[PBEsol] CrPd2Ag (P4/mmm), at 8 GPa: mean atomic volume = 14.1 Å³ per atom
[OFR2] Pd₆TiSc (P4/mmm, #123), +1% biaxial strain parallel to (001): mean atomic volume = 15.1 Å³ per atom
[HSE06+D3] Hf2TiSSe5 (P3m1), +1% biaxial strain in the (0001) plane: mean atomic volume = 24.4 Å³ per atom
[r²SCAN] Ru₃CoW (Cm, #8): mean atomic volume = 13.4 Å³ per atom
[MACE-MPA-0 (machine-learned potential)] SnCo₇FeTa₃ (R3m, #160), P = 3 GPa: mean atomic volume = 12.8 Å³ per atom
[r²SCAN] SnMgCSe (C2, #5): mean atomic volume = 20.8 Å³ per atom
[LDA] C34H30N4S2 (P-1), at 4 GPa: mean atomic volume = 7.5 Å³ per atom [measured: C34H30N4S2 (P-1) at ambient pressure: volume = 10.35 Å³/atom (293 K, diffraction)]
[rev-vdW-DF2] ordered BBr₁.₅I₁.₅ (Pm, #6), P = 6 GPa: mean atomic volume = 25.4 Å³ per atom
[PBEsol] pyrochlore V₂Lu₂O₇ (Fd3̄m, #227): mean atomic volume = 10.9 Å³ per atom
[r²SCAN] Cu₇Ni₅ (Cmmm, #65) (remark: doubtful): mean atomic volume = 11.0 Å³ per atom
[PET-OMat-S (machine-learned potential)] Ga₂Ca₂O₅ (Ima2, #46): mean atomic volume = 12.5 Å³ per atom
[r²SCAN] TaCaBa₂O₆ (C2/m, #12), -0.5% biaxial strain parallel to (001): mean atomic volume = 15.4 Å³ per atom
[PBEsol] Fe4Ir (I4/m): mean atomic volume = 11.8 Å³ per atom
[LDA] Heusler Co₂MnSi (Fm3̄m, #225): mean atomic volume = 10.4 Å³ per atom [measured: volume = 11.09 Å³/atom (diffraction)]
[HSE06+D3(BJ)] SnVW₂S₈ (Imm2, #44), -0.75% biaxial strain parallel to (010): mean atomic volume = 17.6 Å³ per atom
[r²SCAN] triclinic CaGe₂O₅, P = 12 GPa: mean atomic volume = 10.6 Å³ per atom [measured: CaGe2O5 (P-1) at ambient pressure: volume = 11.35 Å³/atom (diffraction)]
[HISS] BiScBa₂N₆ (P4/mmm, #123), +1.6% [110] uniaxial strain: mean atomic volume = 15.9 Å³ per atom
[PBEsol] FeKO₆I (P312, #149), P = 5 GPa: mean atomic volume = 13.3 Å³ per atom
[PBEsol] CoMn₁₅ (Cmmm, #65) (remark: doubtful): mean atomic volume = 10.5 Å³ per atom
[HSE06] TaPb₂LaO₆ (I4/m, #87), P = 6 GPa: mean atomic volume = 14.7 Å³ per atom
[r²SCAN+SOC] NiAs-type TiTe: mean atomic volume = 21.3 Å³ per atom [measured: volume = 20.34 Å³/atom (diffraction)]
[PBEsol] AgPS (Pnma, #62), P = 1 GPa: mean atomic volume = 19.8 Å³ per atom
[PBEsol] Co₂Ir (Fd3̄m, #227): mean atomic volume = 11.8 Å³ per atom
[PBEsol] Zr₄N₃O (Cmmm, #65): mean atomic volume = 11.8 Å³ per atom
[PET-MAD-S 1.6 (machine-learned potential)] RhLuNaSb (P4₂22, #93): mean atomic volume = 20.9 Å³ per atom
[MACE-MPA-0 (machine-learned potential)] hexagonal ZrO: mean atomic volume = 13.1 Å³ per atom [measured: ZrO (Fm-3m): volume = 12.33 Å³/atom (diffraction)]
[PET-OMAD-S+D3(BJ) (machine-learned potential)] Zn₃Be₂S₅ (R3m, #160), +1.2% [0001] uniaxial strain: mean atomic volume = 16.8 Å³ per atom
[SevenNet-0 (machine-learned potential)] TiIr2Ni (I-4m2): mean atomic volume = 13.6 Å³ per atom
[PBEsol] Cu₃PTe₂S₂ (Pc, #7): mean atomic volume = 20.6 Å³ per atom
[r²SCAN+D3(BJ)] HfTi₂S₄Se₂ (Cm, #8), P = 8 GPa: mean atomic volume = 18.3 Å³ per atom
[PET-OMat-S (machine-learned potential)] OsWKO₆ (P312, #149): mean atomic volume = 16.2 Å³ per atom
[TPSS] PbSO₃ (P2₁/m, #11): mean atomic volume = 14.7 Å³ per atom [measured: volume = 14.77 Å³/atom (diffraction)]